Calculated properties

MgZr6N (P-1), hafnium atom occupying a zirconium lattice site (Hf_Zr) (14-fold site), substituted fraction x = 1/18; HSE06; ΔE_sub: 0.10 eV
ordered Ga0.25Al0.75Sb (I-42m), neutral antimony vacancy (V_Sb), pure-element reservoirs, 32-atom supercell; LDA (remark: doubtful: it includes the strain energy of another functional's geometry); formation energy: 3.22 eV
CuNiP (F-43m), cobalt atom occupying a nickel lattice site (Co_Ni), substituted fraction x = 1/8; mBEEF; N(E) within ~0.4 eV of EF: 0.587 states/eV per atom
barium diazide (P21/m); MS1 (remark: doubtful: it includes the strain energy of another functional's geometry); formation energy per atom: -0.11 eV/atom [observed: formation enthalpy = -22.26 kJ/mol (thermochemical measurement)]